| Formula | Space group | System | Theory | Cell volume per atom [Å³ per atom] | measured |
|---|---|---|---|---|---|
| U₂CP | #166 | - | r²SCAN | 19.2 | - |
| RaSiF6 | R-3m | - | HSE06 | 14.1 | - |
| Cs₃As₁₁ | #1 | no spin | r2SCAN+rVV10 | 34.4 | Cs3As11 (C2/c): volume = 34.78 Å³/atom (diffraction) |
| Rb₂PtS₅ | #11 | - | r2SCAN+rVV10 | 26.2 | - |
| KSc(SO4)2 | C2/m | - | PBE0 | 15.4 | - |
| monoclinic Na₂CoSiO₄ | - | - | PBE | 13.0 | - |
| NH4FeS2 | C2/m | - | r2SCAN+rVV10 | 12.3 | - |
| TlCuHfSe3 | Cmcm | - | r²SCAN | 23.9 | - |